Computed values

Calculations on Na2CdSe2 (space group Cc) with r2SCAN+rVV10 yield a volume of 25.7 Å³/atom.
Calculations on AuRbTe (space group Pmma) with DFT (r2SCAN) yield a volume of 39.4 Å³/atom. Experiment gives AuRbTe (Pmma) a volume of 36.20 Å³/atom (diffraction).
With DFT (r2SCAN), we obtain for HfZrN3 (space group Pbam) a volume of 13.0 Å³/atom.
Calculations on FeMnP4 (space group P21212) with DFT-PBE yield a volume of 13.0 Å³/atom.
With DFT-PBE, we obtain for AgAsS2 (space group Cc) a volume of 23.6 Å³/atom. In the lab, AgAsS2 (R-3) shows a volume of 21.44 Å³/atom (diffraction).
With PBE+D3, we obtain for bromosilane (space group Cmc21) a volume of 17.0 Å³/atom.
Calculations on cesium tetrachloroferrate(III) (space group Ama2) with r2SCAN+U+rVV10 yield a volume of 30.5 Å³/atom. Experiment gives CsFeCl4 (Pnma) a volume of 32.85 Å³/atom (diffraction).
Calculations on HfPtKTe3 (space group P21/m) with DFT (r2SCAN) yield a volume of 30.2 Å³/atom.